formula, space group, case, theory, remark, result, experimental value
AuCa, Cmcm, -, LDA, doubtful, mean Fermi velocity 5.166 10⁵ m/s, -
Na3LiCl3Br, P4/mmm, -, PBEsol, -, mean electronic relative permittivity 2.755; long-wavelength refractive index (mean over directions) 1.660; birefringence (extraordinary less ordinary index) 0.001, -
Ga₂S₂Se, I4₁md, -, PBEsol, -, energy of formation -0.7 eV/atom, -
Ga₂AlP₃Ge₃S₃, P31m, -, HSE06+D3(BJ), -, volume 21 Å³/atom, -
Ga₃P₂Bi, P3m1, on the lattice of Ga3P2Sb, vdW-DF, -, density of states within about 0.2 eV of the Fermi level 0.135 states/eV per atom, -
Fr₂AsCl₅, I4mm, -, PBEsol, without LO-TO splitting, top optical phonon 360 cm-1, -
Cu₃SbS₄, P4̄3m, -, SevenNet-l3i5 (machine-learned potential), -, volume 20 Å³/atom, Cu3SbS4 (I-42m): volume = 19.55 Å³/atom (diffraction)
Al₄FeHf₃, P4/mmm, -, PBEsol, without LO-TO splitting, top optical phonon 387 cm-1, -
AlIn₂P₃, P3m1, -, r2SCAN, -, volume 24 Å³/atom, -
Rb2VMnF6, Fm-3m, -, r2SCAN, -, mean electron mass 0.49 m_e, -
SnLa₃O, Pm3̄m, +1.6% biaxial strain in the (001) plane, AM05, -, "density of states within about 0.2 eV of the Fermi level 0.997 states/eV per atom; energy relative to the unstrained cell 5.677 meV/atom; mean in-plane stress, positive in tension 2.245 GPa", -
LaOH, R-3m, -, r2SCAN, -, energy of formation -2.4 eV/atom, -